Simulation summary

Crystal & Symmetry & Case & Functional & Remark & Result & experimental value \\
\hline
TaGeC2 & P3m1 & on the lattice of TaSiC2 & revPBE & doubtful & density of states within about 0.4 eV of the Fermi energy 0.179 states/eV per atom & - \\
PtMn & #123 & - & GGA-PBE & - & density of states within about 0.4 eV of the Fermi energy 0.546 states/eV per atom; maximum spin magnetic moment on a single atom 3.520 μ_B & ordered moment 4.3 μB (tetragonal, for Mn, 290 K) \\
Co & Fm-3m & spins alternating (111) planes & GGA-PBEsol & - & density of states within about 0.4 eV of the Fermi energy 2.167 states/eV per atom; maximum spin magnetic moment on a single atom 0.000 μ_B & Co (cubic close-packed (fcc), nanocrystalline, Fm-3m): ordered moment 1.8 μB (film, 21.6 nm, for Co, 300 K, SQUID magnetometry) \\
CaTi2O4 & #63 & +1.6% strain along the [010] axis, no transverse cell relaxation & GFN1-xTB (tight binding) & - & density of states within about 0.4 eV of the Fermi energy 0.745 states/eV per atom; E_strain 2.282 meV per atom; uniaxial stress (tension positive) 5.296 GPa & - \\